DFT results

| Formula | Symmetry | Case | Theory | Remark | Result | expt. |
|---|---|---|---|---|---|---|
| 2H-BaMnO3 | P63/mmc | (11-20) surface, 11.5 Å film | DFT-PBE | not the ground state | surface energy σ 0.72 J m⁻² | - |
| Nb5Si3 | P63/mcm | neutral H interstitial, 32-atom cell, Si-rich | PET-MAD-S 1.6 (machine-learned potential) | - | energy of formation -0.53 eV | - |
| Sn2Si3C2Ge3 | R3m | (11-20) surface, 3.7 Å film | DFT-r2SCAN | - | ionisation energy 4.70 eV | - |
| monoclinic Ge$_{2}$Sb$_{2}$Te$_{5}$ | #8 | Bi at the Sb position (site 1 of 2), 1/8 substitution | DFT-r2SCAN | - | computed ε(lowest unoccupied) − ε(highest occupied) 0.044 eV | - |
| orthorhombic ordered Hf$_{0.5}$Ti$_{0.5}$Si$_{2}$ | #22 | (110) face, 8.5 Å thick layer | SevenNet-l3i5 (machine-learned potential) | - | surface energy σ 2.02 J m⁻² | - |
| tetragonal CuZnAl$_{4}$ | #97 | (100) face, 6.2 Å thick layer | DFT-PBEsol | doubtful: it includes the strain energy of another functional's geometry | surface energy σ 1.12 J m⁻² | - |
| alpha-GeS | - | sheet, 3-layer | HSE06@PBE | - | EA 3.31 eV | GeS (Pnma): electron affinity = 4.11 eV (photoemission ionisation energy minus band gap) |
| tetragonal MgMnGe | #129 | - | DFT-PBE | - | volume per atom 16.4 A^3/atom | volume = 17.14 Å³/atom (diffraction) |
| triclinic AlCu | #2 | neutral vacancy on the Al sublattice (next to 3 Al and 8 Cu), 30-site supercell, μ_Al at the Al-rich limit | DFT-PBEsol | doubtful: it includes the strain energy of another functional's geometry | energy of formation 2.18 eV | - |
| wurtzite GaAs | #186 | (10$\bar{1}$0) face, 6.9 Å thick layer | PBE0@PBE | - | EA 3.30 eV | GaAs (F-43m): electron affinity = 4.05 eV |
| hexagonal-diamond Ge | - | (10$\bar{1}$0) face, H-terminated 3.5 Å slab | DFT-HSE06 | - | computed direct band gap 2.170 eV | - |
| trigonal ordered Ga$_{0.5}$Al$_{0.5}$N | #156 | neutral Ga on the Al site (site 2 of 3), periodic cell with 48 atoms | DFT-PBE | - | average nearest-neighbor outward relaxation at the defect site 0.050 Å; maximum host-atom displacement Δr$_{max}$ 0.062 Å | - |